Computed values

A-type Y2O3 (-1% biaxial strain in the (10-10) plane) was studied in CHGNet 0.3.0 (machine-learned potential), where its energy relative to the unstrained cell equals 0.532 meV/atom and its mean in-plane stress, positive in tension equals -0.686 GPa. WSeTe [P-6m2] (+1.5% biaxial strain in the (0001) plane, other dimensions held) was studied in LDA, where its calculated band gap equals 0.55 eV. Within PBEsol, Ba2TiHfO6 [P4/mmm, #123] (at 4 GPa) is found to have a volume of 13.2 Å³/atom. C16 Zr2Ni [I4/mcm] was studied in r2SCAN, where its volume equals 18.3 Å³/atom. As measured, Zr2Ni (I4/mcm) has a volume of 18.32 Å³/atom (diffraction). Within r2SCAN+rVV10, HfSiSe [P4/nmm, #129] is found to have a volume of 18.0 Å³/atom. Experiment gives it a volume of 18.27 Å³/atom (diffraction). Within PBEsol, HfRhGe [P-62m, #189] is found to have a volume of 16.0 Å³/atom. ordered Hf0.5Zr0.5O2 [P-4m2, #115] (+0.8% uniaxial strain along [110]) was studied in MACE-MPA-0 (machine-learned potential), where its volume equals 11.6 Å³/atom. In2AlAs3 [I-4m2, #119] was studied in MACE-MPA-0 (machine-learned potential), where its elastic constant C44 equals 35.93 GPa. Within optB88-vdW, Si2CGe [P3m1, #156] is found to have a density of states within about 0.4 eV of the Fermi level of 0.201 states/eV per atom. goethite (HFeO2) (spins ferromagnetic) was studied in PBEsol, where its net magnetic moment equals 1.09 μB/atom. Within PBE+U, Mg4Ni6SbO12 [P1, #1] is found to have a largest spin moment on one atom of 2.080 μB. ilmenite-type ZnTiO3 [R-3, #148] was studied in HSEsol, where its calculated smallest direct gap equals 4.751 eV. Measurements on it find a band gap of 3.06 eV. Within r2SCAN, TiHfCN [Cm] is found to have a lattice constant a of 10.44 Å, a lattice constant b of 3.158 Å, a lattice constant c of 5.430 Å, a density of 9.522 g/cm³, a mean distance to the nearest neighbour of 2.171 Å and a β of the conventional cell of 100.5 °. ordered Sc0.8In0.2N [C2/m, #12] was studied in SevenNet-l3i5 (machine-learned potential), where its shear modulus (Hill average) equals 115.2 GPa, its Young's modulus (Hill average) equals 287.5 GPa, its Poisson's ratio (Hill average) equals 0.248, its longitudinal speed of sound in a polycrystal equals 8.187 km/s, its transverse speed of sound in a polycrystal equals 4.742 km/s and its elastic Debye temperature equals 687.9 K. Zr4Al3 [P6/mmm] (-2.4% biaxial strain in the (0001) plane) was studied in PW91, where its density of states within about 0.2 eV of the Fermi level equals 0.559 states/eV per atom. RbLi2Sb [Fm-3m] was studied in r2SCAN (remark: doubtful; without LO-TO splitting), where its highest zone-center phonon frequency equals 224 cm-1. V10Pb3Si3 [P-62m, #189] was studied in PBEsol, where its formation energy equals 0.05 eV/atom. Within CHGNet 0.3.0 (machine-learned potential), AgBiCrMoO8 [I-4] (-1% biaxial strain in the (110) plane) is found to have an energy relative to the unstrained cell of 0.775 meV/atom and a mean in-plane stress, positive in tension of -0.855 GPa. Within AM05, CaCu5-type SrCu5 (+3% biaxial strain in the (0001) plane) is found to have a volume of 15.9 Å³/atom. In experiments on unstrained SrCu5 (P6/mmm), the volume is 16.21 Å³/atom (diffraction). double perovskite Ba2MnWO6 was studied in PBE+U, where its largest spin moment on one atom equals 4.600 μB. Experiment gives Ba2MnWO6 (Fm-3m) an ordered moment of 4.5 μB (for Mn, give or take 0.1, at 2 K, by neutron diffraction, on a powder). Within EAM (force field), FeCo5Pt6 [Cmmm] is found to have a volume of 12.9 Å³/atom. MoGaAs [I4mm] (-0.8% biaxial strain in the (110) plane) was studied in LDA, where its density of states within about 0.2 eV of the Fermi level equals 0.222 states/eV per atom, its mean Fermi velocity equals 3.598 10⁵ m/s, its energy relative to the unstrained cell equals 2.416 meV/atom and its mean in-plane stress, positive in tension equals -3.578 GPa. Sn3Sb5 [P4mm, #99] was studied in PET-MAD-S 1.6 (machine-learned potential), where its formation energy equals 0.04 eV/atom. Gd2RuMnO6 [Fm-3m, #225] was studied in LDA, where its lowest optical phonon at the zone centre (negative if imaginary) equals -297.1 cm⁻¹. Within PBE, TaNbV2O10 [Amm2, #38] (+3% biaxial strain in the (001) plane) (remark: doubtful) is found to have a hole mass (harmonic mean over directions) of 2.575 m_e. Within PBE, LaYS3 [P3m1, #156] is found to have a static dielectric constant of 22.2. Within HSE06, wurtzite GaP is found to have a calculated band gap of 1.98 eV. As measured, GaP (P63mc) has a band gap of 2.19 eV (nanostructure, film, 10 K, photoluminescence excitation). LaCrGa [P21/c] was studied in PBE, where its largest spin moment on one atom equals 3.380 μB. ordered GeS0.5Te0.5 [Cm, #8] (+1% biaxial strain in the (001) plane) was studied in r2SCAN, where its strain normal to the (001) plane equals -0.873 %. Within PBEsol, B2 RuAl [Pm-3m] is found to have a density of states within about 0.2 eV of the Fermi level of 0.773 states/eV per atom, a mean Fermi velocity of 5.687 10⁵ m/s, a shear modulus (Hill average) of 116.9 GPa, a Young's modulus (Hill average) of 298.0 GPa, an elastic constant C11 of 342.1 GPa and an elastic constant C12 of 159.8 GPa. As measured, it has a shear modulus of 106 GPa (polycrystal, experimental column of Table 8) and a Young's modulus of 267 GPa. GeHf3O8 [C2, #5] (+1.12% shear strain between [001] and [010]) was studied in WC, where its calculated band gap equals 5.04 eV. Within PBE, ordered RuP0.5As0.5 [Pmc21, #26] (+6.75% shear strain between [010] and [001]) is found to have a mean distance to the nearest neighbour of 2.336 Å, a shortest distance from Ru to its first shell of neighbours of 2.247 Å and a longest distance from Ru to its first shell of neighbours of 2.692 Å.